C5H4O2S3 (P21/c): calculated and measured properties

Volume
- calculated, r²SCAN+rVV10: 12.21 Å³/atom
- lab: 12.86 Å³/atom (223 K, diffraction)